First-principles data

LiCuO2 (P3m1) by PBE+D3 -> density of states within about 0.2 eV of the Fermi energy 1.055 states/eV per atom, avg. Fermi velocity v_F 1.280 10⁵ m/s
PbCaTi2O6 (P4/mmm), on the lattice of PbCaZr2O6 by AM05 -> calculated E_g 1.5 eV
hexagonal Li2Ag (P6/mmm) by PET-MAD-S 1.6 (machine-learned potential) -> G_H 14.80 GPa, isotropic Young's modulus in the Voigt–Reuss–Hill (VRH) scheme 38.56 GPa, elastic tensor component C11 46.04 GPa, elastic tensor component C12 22.20 GPa, elastic tensor component C13 13.75 GPa, elastic tensor component C33 117.4 GPa
rhombohedral Ge3Si (R3m) by GFN1-xTB (tight binding) -> calculated E_g 0.2 eV
orthorhombic tantalum pentoxide (Ta2O5) (Pmmn), -1.2% biaxial strain in the (001) plane by GGA-PBEsol -> calculated direct band gap 2.939 eV; vs observed: unstrained Ta2O5 (Amm2): band gap 4.0 eV (powder, diffuse reflectance)
tetragonal Cu2SiO4 (I41/amd), +1.5% uniaxial strain along [001], other dimensions held by GGA-PBEsol -> total magnetic moment per atom 0.3 μB per atom
orthorhombic CuGaZn (Pmmm) by GGA-PBEsol -> mass density 7.018 g/cm³, avg. NN distance r_NN 2.485 Å, unit cell dimension a 2.660 Å, b lattice parameter 4.184 Å, cell parameter along the c axis 4.224 Å, ⟨d_NN⟩ (Zn site, 4-fold coordination) 2.496 Å
wurtzite zinc telluride, at 4 GPa by revPBE -> calculated E_g 1.8 eV; vs observed: ZnTe (P63mc): band gap 2.3 eV (nanostructure, micro-photoluminescence of single nanowires at room temperature)
tungsten disulfide (WS2), 2D sheet, -2% biaxial strain in its plane by WC -> ionization potential 5.6 eV
GeSc3SbS7 (P3m1) by LDA -> CBM effective mass 1.10 mₑ
alpha-quartz SiO2 (P3221) by PBE0+D4 -> calculated E_g 8.4 eV; vs observed: band gap 8.6 eV (XPS valence edge plus core-level electron energy loss onset)
cubic CoNiSi (F-43m) by GGA-PBEsol (remark: doubtful) -> total magnetic moment per atom 0.4 μB per atom
tetragonal LiLaNb2O7 (I-4m2) by GGA-PBEsol -> directionally averaged hole effective mass (harmonic mean) 1.503 mₑ
B2NP (R3m), -2.4% biaxial strain in the (0001) plane by GFN1-xTB (tight binding) -> lowest optical phonon frequency at Γ (imaginary shown as negative) 280.3 cm-1
trigonal SnPtS2Se2 (P3m1) by PBE0@PBE -> calculated E_g 1.2 eV
rhombohedral HfNb3N4 (R-3m) by PET-MAD-S 1.6 (machine-learned potential) (remark: without LO-TO splitting) -> highest optical phonon frequency at Γ 507 cm-1
rhombohedral ZrVC2 (R-3m) by GGA-PBE -> mass density 6.306 g/cm³, avg. NN distance r_NN 2.184 Å, unit cell dimension a 3.144 Å, cell parameter along the c axis 15.34 Å, ⟨d_NN⟩ (V site, 6-fold coordination) 2.145 Å
HfTiN2O (Cm), +3.38% shear strain between [100] and [010] by r²SCAN (remark: doubtful: the cells may differ in a second way, such as a distortion that only some of them made, so their differences needn't come from the stated change) -> CBM effective mass 2.21 mₑ
orthorhombic Na2MnVF7 (Imma) by PBE+U -> highest spin magnetic moment among all atomic sites 4.670 μ_B
WMoSe4 (P-6m2), +2.4% biaxial strain in the (0001) plane by GFN1-xTB (tight binding) (remark: without LO-TO splitting) -> highest optical phonon frequency at Γ 294 cm-1
Au6STeCl2 (C2) by GGA-PBE -> mass density 9.810 g/cm³, avg. NN distance r_NN 2.560 Å, unit cell dimension a 6.991 Å, b lattice parameter 7.101 Å, cell parameter along the c axis 9.638 Å, β angle of the conventional unit cell 92.09 deg
MnNiAlSn (F-43m) by GGA-PBE -> formation energy 0.1 eV per atom
Sc2GeSiO7 (Cm), +1.6% biaxial strain in the (001) plane, other dimensions held by GGA-PBE -> calculated E_g 4.3 eV
hexagonal Y3CH5 (P-62m) by SevenNet-l3i5 (machine-learned potential) -> formation energy -0.3 eV per atom